[r²SCAN+U] CuCoF6 [P2/c]: maximum on-site magnetic moment = 3.09 μ_B, J_s = 0.00 T, min(E_non-FM) − E_FM = -144 meV per magnetic atom
[r²SCAN] Sr6N3ICl2 [P-3m1]: E_f = -1.55 eV/atom
[r²SCAN+rVV10] Rb3LuV2O8 [P-3m1]: ρ_calc = 4.68 g/cm^3, energy above the convex hull of competing phases = -36 meV per atom, atomisation energy per atom = 5.67 eV/atom
[r²SCAN+U] Ba11Co4O20 [P422]: V/N = 17.9 Å³ per atom
[r²SCAN] AlCrVS4 [Pmc2_1]: ρ_calc = 3.23 g/cm^3, energy above the convex hull of competing phases = 43 meV per atom, atomisation energy per atom = 4.54 eV/atom
[r²SCAN] Ti3CdC2 [P63/mmc]: E_f = -0.78 eV/atom
[r²SCAN] Ta5Ni2Ge3 [P21/m]: E_f = -0.36 eV/atom
[r²SCAN] CsAgSiAs2 [Cmme]: V/N = 29.7 Å³ per atom
[r²SCAN] Rb2KWO3F3 [Fmm2]: V/N = 18.0 Å³ per atom
[r²SCAN] UGeSe [I4/mmm]: V/N = 22.7 Å³ per atom [measured: volume 21.87 Å³/atom (diffraction)]
[HSE] KCdAs [P6_3/mmc]: calculated direct gap E_g^dir = 0.48 eV
[r²SCAN+U] GaCrO3 [C2/m]: calculated VBM–CBM gap = 2.99 eV